Calculated properties

We ran PBE on rock-salt VC (No. 225) and found that its ΔHf is -0.50 eV/atom. In the lab, it shows a formation enthalpy of -101.9 kJ/mol (NaCl type).
We ran LDA on ZrSiC2 (Cm) (at 6 GPa) and found that its calculated direct band gap is 0.216 eV.
We ran LDA on MgSnS2 (P4/nmm) and found that its mh* (harmonic average over directions) is 1.069 m0.
We ran LDA (VWN) on tetragonal Mg2 O3 Zn1 (No. 139) (uniaxial strain ∥ [100]: -0.8%) and found that its calculated band-gap energy is 2.40 eV.
When beta-Sn3N4 is calculated with LDA, the single-crystal elastic constant C13 is 71.59 GPa, the single-crystal elastic constant C33 is 293.9 GPa and the single-crystal elastic constant C44 is 41.37 GPa.
We ran PET-OMAD-S (machine-learned potential) on hexagonal Cu2 Se1 Te1 (No. 187) (uniaxial strain ∥ [0001]: -0.8%) and found that its min. optical phonon freq. at Γ (imag. as negative) is 93.47 cm⁻¹.
We ran PBE on trigonal Hg1 N2 Si1 (No. 156) (biaxially strained by -1.2% in the (11-20) plane) and found that its unit-cell edge length a is 3.115 Å, its c-axis length is 5.887 Å, its calculated density is 8.515 g cm⁻³, its mean nearest-neighbour (NN) spacing is 1.850 Å, its min. Si–1NN distance is 1.633 Å and its first-shell Si bond distance (max.) is 1.633 Å.
We ran PET-MAD-S 1.6 (machine-learned potential) on trigonal Hg6 S5 Se1 (No. 156) and found that its ΔHf is -0.23 eV/atom.
We ran LDA on α-KHF2 (uniaxial strain ∥ [110]: +1.5%) and found that its volume per atom is 12.3 Å³ per atom. As measured, unstrained KHF2 (I4/mcm) has a volume of 13.68 Å³/atom (diffraction).
We ran LDA on rhombohedral C1 Ca1 N2 (No. 166) (applied [0001]–[1-100] shear of +4.5%) (remark: doubtful) and found that its average electron effective mass is 0.58 m0.
We ran PBE on tetragonal Mn1 O6 Pb2 Ti1 (No. 123) and found that its density of electronic states g(E) within roughly 0.2 eV on either side of the Fermi level is 0.157 states/eV per atom and its largest local magnetic moment (spin contribution) is 2.726 μ_B.
We ran PBEsol on rhombohedral Ga1 In1 O6 Sc2 (No. 146) (uniaxial strain ∥ [0001]: -2%) and found that its average strain perpendicular to the loading direction is 0.522 %.
We ran r2SCAN on InAlSb2 (P3m1) (+2% uniaxial strain along [11-20]) and found that its unit-cell edge length a is 4.486 Å, its c-axis length is 7.379 Å, its calculated density is 4.910 g cm⁻³, its mean nearest-neighbour (NN) spacing is 2.720 Å, its min. In–1NN distance is 2.797 Å and its first-shell In bond distance (max.) is 2.842 Å.
We ran MS2 on rhombohedral Co1 Cu1 (No. 166) and found that its density of electronic states g(E) within roughly 0.2 eV on either side of the Fermi level is 0.456 states/eV per atom, its average vF is 5.838 10⁵ m/s, its spin polarisation in the vicinity of the Fermi level is -32.36 % and its largest local magnetic moment (spin contribution) is 1.814 μ_B.
We ran r2SCAN on trigonal As1 B1 Ga1 P1 (No. 156) and found that its volume per atom is 16.9 Å³ per atom.
When Sr3HfTi2O9 (Cmmm) (-2% biaxial strain in the (001) plane) is calculated with PBEsol, the unit-cell edge length a is 5.484 Å, the length of lattice vector b is 16.46 Å, the c-axis length is 4.028 Å, the calculated density is 6.223 g cm⁻³, the mean nearest-neighbour (NN) spacing is 2.080 Å and the min. O–1NN distance is 1.891 Å.